Calculated properties

## UNiBi$_{2}$ (space group P4/nmm, No. 129)
GGA-PBEsol results
crystal density: 13.21 g/cm³
electronic DOS g(E$_{F}$): 1.78 per eV per atom

## Zr$_{3}$Ni$_{7}$B$_{2}$ (space group R-3m, No. 166)
r²SCAN results
formation energy from the elements: -0.5 eV/atom

## PdHg4 (space group Im-3m), no spin
r²SCAN+rVV10 results
incompressibility: 69 GPa

## K$_{2}$LiGaAs$_{2}$ (space group Pmmn, No. 59)
r²SCAN+rVV10 results
volume per atom: 26 Å3/atom
experiment: K2LiGaAs2 (Cmce): volume = 24.63 Å³/atom (diffraction)